Simulation summary

Po<sub>2</sub>SO<sub>3</sub> in Pn-3m; DFT-LDA; V/N: 16.5 Å³ per atom
NiAs-type CoSb; DFT (PBEsol); V/N: 16.2 Å³ per atom; vs measured: volume 16.79 Å³/atom (diffraction)
YInSe<sub>3</sub> in P2<sub>1</sub>/m; DFT (PBEsol); V/N: 29.3 Å³ per atom
Ni<sub>5</sub>Zn<sub>2</sub>As in I4/mmm; DFT (r2SCAN); V/N: 11.4 Å³ per atom